[DFT (PBE)] ZnGeO2, sheet (remark: doubtful): conduction band minimum below the vacuum level = 3.17 eV
[DFT (PBE)] ZrSiO4, (001) film, about 13 Å thick, with S for the outermost O: conduction band minimum below the vacuum level = 4.54 eV
[DFT (r2SCAN)] InGaSe3(11-20) surface (R3c), 3.4 Å film: conduction band minimum below the vacuum level = 5.45 eV
[DFT (PBE)] SnGeSb2Te5(010) surface (Cm), 12.4 Å film: conduction band minimum below the vacuum level = 3.96 eV
[PBE+D4] α-Bi2O3(010) surface, 4.0 Å film: conduction band minimum below the vacuum level = 2.17 eV
[DFT (LDA)] MoSeTe (P-3m1), sheet, 4 layers: conduction band minimum below the vacuum level = 3.94 eV
[PBE+D3(BJ)] BiSb3Se2Te4 (Cm), sheet, 2 layers (remark: doubtful): conduction band minimum below the vacuum level = 4.38 eV
[HSE06@PBE] InAlO3 (P63/mmc), (10-10) surface, 5.6 Å film: conduction band minimum below the vacuum level = 4.11 eV
[DFT (r2SCAN)] ordered In0.6Al0.4As(11-20) surface (R3m), 6.3 Å film: conduction band minimum below the vacuum level = 4.60 eV
[DFT (PBEsol)] AlCl3, neutral Al-on-Cl antisite in a sheet, 32-atom cell (remark: doubtful): conduction band minimum below the vacuum level = 3.34 eV
[DFT (PBEsol)] CdI2, S_I in a sheet, under +1% of biaxial strain in its plane, 4.17% S: conduction band minimum below the vacuum level = 6.15 eV
[DFT (LDA)] rhombohedral MoS2, sheet, 1 layer: conduction band minimum below the vacuum level = 4.36 eV; vs expt.: MoS2 (P63/mmc): electron affinity = 4 eV
[DFT (PBE)] MgHgZnTe3 (P3m1), (11-20) surface, 11.2 Å film: conduction band minimum below the vacuum level = 3.77 eV
[hybrid DFT (HSE06)] BiSbTe3 (R3m), sheet, 2 layers (remark: doubtful): conduction band minimum below the vacuum level = 4.40 eV
[PBE+D3(BJ)] HgI2-type ZnCl2, sheet, 1 layer: conduction band minimum below the vacuum level = 3.42 eV
[HSE06@PBE] ordered NaTa0.5Nb0.5O3(11-20) surface (R-3), 11.1 Å film: conduction band minimum below the vacuum level = 2.98 eV
[DFT (LDA)] orthorhombic GeSe, sheet, 3 layers: conduction band minimum below the vacuum level = 4.08 eV; vs expt.: GeSe (Pnma): electron affinity = 4.27 eV (ionisation energy less the band gap)
[DFT (r2SCAN)] ordered PbS0.5Se0.5(110) surface (P4mm), 12.3 Å film: conduction band minimum below the vacuum level = 3.06 eV
[DFT (PBE)] α-GeTe(11-20) surface, 10.6 Å film: conduction band minimum below the vacuum level = 4.20 eV; vs expt.: GeTe (R3m): electron affinity = 4.2 eV (2e+20 carriers per cm³, from Al-Al2O3-GeTe junction, tunnelling)
[DFT (r2SCAN)] PbSnS2(010) surface (Amm2), 8.1 Å film: conduction band minimum below the vacuum level = 3.95 eV
[DFT (PBE)] SrTe, (001) film, about 13 Å thick, with Ba for the outermost Sr: conduction band minimum below the vacuum level = 2.46 eV
[DFT (r2SCAN)] wurtzite MgTe(11-20) surface, 6.8 Å film: conduction band minimum below the vacuum level = 2.77 eV
[HSE06@PBE] NaYO2(11-20) surface (R-3m), 6.8 Å film: conduction band minimum below the vacuum level = 1.44 eV
[DFT (LDA)] ZrSnSSe3 (Cm), sheet, 1 layer: conduction band minimum below the vacuum level = 5.50 eV
[DFT (PBE)] monoclinic ZrO2(001) surface, 10.3 Å film: conduction band minimum below the vacuum level = 3.43 eV; vs expt.: ZrO2 (phase not stated): electron affinity = 2.07 eV
[hybrid DFT (HSE06)] InN(110) surface (F-43m), 10.7 Å film: conduction band minimum below the vacuum level = 4.82 eV; vs expt.: InN (P63mc): electron affinity = 5.8 eV
[DFT (LDA)] PbZrS3(010) surface (Pnma), 3.7 Å film: conduction band minimum below the vacuum level = 4.33 eV
[DFT (LDA)] Ga3As2P (I-4m2), (100) surface, 8.0 Å film: conduction band minimum below the vacuum level = 4.28 eV
[DFT (PBEsol)] RbO3Cl (R3m), (11-20) surface, 12.1 Å film: conduction band minimum below the vacuum level = 1.76 eV
[HSE06@PBE] r-BN (R3m), sheet, 2 layers (remark: doubtful): conduction band minimum below the vacuum level = 0.84 eV; vs expt.: BN (cubic, F-43m): electron affinity = -0.3 eV
[BLYP] beta-Si3N4(0001) surface, 4.4 Å film: conduction band minimum below the vacuum level = 4.28 eV; vs expt.: Si3N4 (amorphous): electron affinity = 2.1 eV
[SCAN] In2AlP2As(010) surface (Cm), 6.2 Å film: conduction band minimum below the vacuum level = 4.64 eV